First-principles data

## GaSn2O3(BO3) (P2_1/c)
r2SCAN+rVV10 results
volume: 11.9 Å³/atom

## CaGaSb2 (Pmc2_1)
r2SCAN results
volume: 29.5 Å³/atom

## W2MoO7 (P2_1)
r2SCAN results
volume: 11.5 Å³/atom

## ZnWSiN4 (Pm)
r2SCAN results
volume: 9.9 Å³/atom

## CuAl3O5 (Pmn2_1)
r2SCAN results
volume: 9.8 Å³/atom

## Cu2IrO4 (P2/m)
r2SCAN results
volume: 10.9 Å³/atom

## Ti5VNi4 (P4/m), no spin
r2SCAN results
volume: 13.6 Å³/atom

## Ba2PtO2 (I4/mmm)
r2SCAN results
volume: 20.3 Å³/atom

## AgAuF2 (C2/m)
r2SCAN+rVV10 results
volume: 14.7 Å³/atom

## GaP3N6 (P1)
r2SCAN+rVV10 results
volume: 10.7 Å³/atom

## MgMo2O7 (P-1)
r2SCAN results
volume: 12.8 Å³/atom
expt.: MgMo2O7 (P21/c): volume = 15.68 Å³/atom (diffraction)

## CaScCF (R3m)
r2SCAN results
volume: 16.6 Å³/atom

## CsBiMoSe5 (Pmna)
r2SCAN results
volume: 44.0 Å³/atom

## PAt3O4 (P2/c)
r2SCAN+rVV10 results
volume: 24.0 Å³/atom

## Ho2Fe2Sn2C (C2/m), no spin
r2SCAN results
volume: 18.3 Å³/atom

## MgZn2Be2Te5 (Pc)
r2SCAN+rVV10 results
volume: 26.6 Å³/atom

## Y2Cr3S12 (P-1)
r2SCAN results
volume: 20.7 Å³/atom

## La2Co3Ni7 (P6/mmm)
r2SCAN results
volume: 14.2 Å³/atom

## In4B (R-3m)
r2SCAN results
volume: 23.7 Å³/atom

## InTiO (Cmc2_1)
r2SCAN results
volume: 15.5 Å³/atom

## ZrVTe4 (P-1)
r2SCAN+rVV10 results
volume: 28.4 Å³/atom

## Cu5GaO4 (P-3m1)
r2SCAN results
volume: 11.9 Å³/atom

## CrGe2 (P4/mmm)
r2SCAN results
volume: 15.7 Å³/atom

## Cu4AlP2 (R-3m)
r2SCAN+rVV10 results
volume: 14.0 Å³/atom

## BaZrSnO5 (P4/nmm)
r2SCAN results
volume: 25.9 Å³/atom

## RuV2O7 (P21/c)
r2SCAN+rVV10 results
volume: 10.2 Å³/atom

## alpha-CaCr2O4
r2SCAN+U results
volume: 11.7 Å³/atom
expt.: volume = 11.79 Å³/atom (diffraction)

## HfZr3Re6Zn2 (P3m1)
r2SCAN results
volume: 17.1 Å³/atom

## SmMnAlGe (Cmcm)
r2SCAN results
volume: 20.1 Å³/atom

## Sc2Be3SiC4 (P-3m1)
r2SCAN results
volume: 9.4 Å³/atom

## SrCoO2F (P21/m)
HSE06 results
volume: 14.6 Å³/atom

## Ag3VO4 (R3m)
r2SCAN results
volume: 14.8 Å³/atom
expt.: Ag3VO4 (C2/c): volume = 14.55 Å³/atom (153 K, diffraction)